Computed values

1. BeTe [F-43m, #216], based on the r2SCAN crystal structure: DFT-HSE06 (remark: on the structure from r²SCAN, of the electrons alone, at long wavelengths) RI 2.60, linear birefringence 0.000; vs measured: refractive index = 2.65 (at 589 nm)
2. hexagonal GaS: r2SCAN0 ion-clamped dielectric constant 5.16; vs measured: electronic permittivity = 5.3 (hexagonal, along c)
3. CsCl-type ZrIr: DFT-PBE length of lattice vector a 3.306 angstrom; vs measured: a = 3.318 Å (B2)
4. fluorite ThO2: PET-OMATPES (a learned potential that was trained on r2SCAN), at its own relaxed structure and not DFT's volume per atom 15 A^3/atom; vs measured: volume = 14.57 Å³/atom (diffraction)